Simulation summary

Compound; Space group; Case; Theory; Volume per atom [Å^3/atom]; lab value
ordered Sc0.75Ga0.25N; #47; -; DFT-PBEsol; 10.8; -
KLaTi2O6; #121; uniaxial strain ∥ [001]: +2%; PBEsol+U; 12.0; -
CsCl-type CsBr; Pm-3m; -; SCAN; 39.8; -
Tl3Al; #187; P = 2 GPa; PW91; 26.7; -
ordered CdS0.5Se0.25Te0.25; #8; uniaxial strain ∥ [010]: +1.5%; DFT-PBEsol; 27.9; -
ordered SnS0.25Se0.5Te0.25; #8; -; PET-OMat-S (machine-learned potential); 28.6; -
GaAl4N5; Imm2; -; DFT (LDA); 10.4; -
LiNbO2; P-6m2; -; DFT-PBEsol; 9.9; LiNbO2 (P63/mmc): volume = 9.66 Å³/atom (diffraction)
PrYAl4; #216; (001) biaxial strain, ε = +2%; MACE-MPA-0 (machine-learned potential); 21.9; -
ZrS2; #205; -; GFN1-xTB (tight binding); 20.8; -
Lu2Bi2AsCl; #156; -; r²SCAN+D3(BJ); 28.1; -
InN; #187; -; DFT (LDA); 12.6; InN (P63mc): volume = 15.39 Å³/atom (diffraction)